First-principles data

PET-OMAD-S (machine-learned potential) predicts that the La-Pt-Ni-Pd compound La2Pt8NiPd (space group P6/mmm, no. 191) (biaxially strained by +2% in the (10-10) plane) has an atomic volume of 18.3 Å³/atom.

vdW-DF3-opt2 gives Nb2TiWC4 (niobium titanium tungsten carbide) (space group P3m1, no. 156) an atomic volume of 12.6 Å³/atom.

vdW-DF2 gives MgAg2SnSe4 (magnesium silver tin selenide) (space group I-42m, no. 121) (biaxially strained by -1.5% in the (110) plane) an atomic volume of 30.1 Å³/atom.

DFT (PBEsol) predicts that UPt4Cu (space group F-43m) has an atomic volume of 16.7 Å³/atom.

rev-vdW-DF2 predicts that Bi4Te4SeS (space group P2/m) has an atomic volume of 32.3 Å³/atom.

DFT (PBEsol) gives Hg3S2Se (space group P-4m2) an atomic volume of 26.7 Å³/atom.

DFT-LDA predicts that the Ba-Pd-Li-Ga compound BaPdLiGa (space group R3m, no. 160) has an atomic volume of 22.8 Å³/atom.

DFT (PBEsol) gives ZrAgNO (space group P4/mmm, no. 123) (10 GPa) an atomic volume of 11.5 Å³/atom.

r2SCAN+D3(BJ)-ATM gives Mg2Hf2SbAs (space group Cmcm) (-1% biaxial strain in the (001) plane) an atomic volume of 20.9 Å³/atom.

r2SCAN+D4 gives Kr (space group Fm-3m, no. 225) an atomic volume of 45.3 Å³/atom.

mBEEF gives Nb3Cr2 (space group P4/mmm) an atomic volume of 15.0 Å³/atom.

vdW-DF2 gives beta-SrGeP2O8 (biaxially strained by +2.4% in the (001) plane) an atomic volume of 13.5 Å³/atom. Experimentally, unstrained SrGeP2O8 (C2/c) has a volume of 12.17 Å³/atom (293 K, diffraction).

LAK gives CuAu-I-type MnPt (remark: doubtful: it relaxed to a cell whose proportions differ from the given one's by over 8%) an atomic volume of 15.5 Å³/atom. In experiments on it, the volume is 13.79 Å³/atom (diffraction).

HSE06 hybrid DFT gives VPd2 (space group Immm) (-1% biaxial strain in the (010) plane) an atomic volume of 13.9 Å³/atom. Experiment gives unstrained VPd2 (Immm) a volume of 14.18 Å³/atom (diffraction).

DFT-LDA gives HgBr2 (space group Cmc21) (at 4.5 GPa) an atomic volume of 24.6 Å³/atom. In the lab, HgBr2 (Cmc21) at ambient pressure shows a volume of 32.73 Å³/atom (diffraction).

DFT (PBEsol) gives Li2SnTe3 (lithium tin telluride) (space group Imm2, no. 44) an atomic volume of 31.6 Å³/atom.

HSE06 hybrid DFT predicts that Pd4AuCuSn4 (space group Pm) (+2.4% uniaxial strain along [010]) has an atomic volume of 19.1 Å³/atom.

HSE06 hybrid DFT predicts that the In-Ga compound InGa2 (space group I4/mmm, no. 139) (remark: doubtful: it relaxed to a cell whose proportions differ from the given one's by over 8%) has an atomic volume of 21.2 Å³/atom.

PET-OMat-S (machine-learned potential) predicts that the Nb-Co-Rh compound Nb3Co2Rh (space group Cm, no. 8) has an atomic volume of 14.9 Å³/atom.

PET-OMat-S (machine-learned potential) gives Rb2MoWCl12 (rubidium molybdenum tungsten chloride) (space group R-3m, no. 166) (biaxially strained by +3% in the (0001) plane) an atomic volume of 32.3 Å³/atom.

GFN1-xTB (tight binding) gives Ti8C2N3 (space group C2/m, no. 12) (biaxially strained by -0.75% in the (001) plane) an atomic volume of 11.4 Å³/atom.

DFT (PBEsol) gives the Fe-Co-Ni compound Fe2CoNi5 (space group Pmmm, no. 47) (-1.2% uniaxial deformation along [001]) an atomic volume of 10.5 Å³/atom.

SevenNet-l3i5 (machine-learned potential) gives Mg2ZnO3 (magnesium zinc oxide) (space group P-3m1, no. 164) an atomic volume of 9.8 Å³/atom.

r2SCAN meta-GGA gives AlIn2SbAs2 (space group P-3m1, no. 164) an atomic volume of 23.0 Å³/atom.

SevenNet-0+D3(BJ) (machine-learned potential) gives TiCs2F2Br4 (space group C2/m, no. 12) an atomic volume of 32.2 Å³/atom.

DFT-LDA predicts that Al2Au2Ni2ZrHf (space group P3m1, no. 156) has an atomic volume of 15.7 Å³/atom.

DFT (PBEsol) predicts that Ir5Pt3Ni2 (space group Cm) (Cm order with 48% unlike pairs) has an atomic volume of 13.7 Å³/atom.

r2SCAN+D3(BJ) gives RbBiH6 (rubidium bismuth hydride) (space group Pmmm, no. 47) (2.5 GPa) an atomic volume of 14.3 Å³/atom.

PET-OMat-S (machine-learned potential) predicts that FeCo2Ga3 (space group P4/mmm) has an atomic volume of 12.0 Å³/atom.

SevenNet-0 (machine-learned potential) gives SrNiPdGe (strontium nickel palladium germanide) (space group P-6m2, no. 187) an atomic volume of 20.8 Å³/atom.

rev-vdW-DF2 gives GeBiTe3 (space group R-3, no. 148) an atomic volume of 33.6 Å³/atom.

SevenNet-l3i5 (machine-learned potential) gives MgLa2HfO6 (magnesium lanthanum hafnium oxide) (space group R3, no. 146) an atomic volume of 13.4 Å³/atom.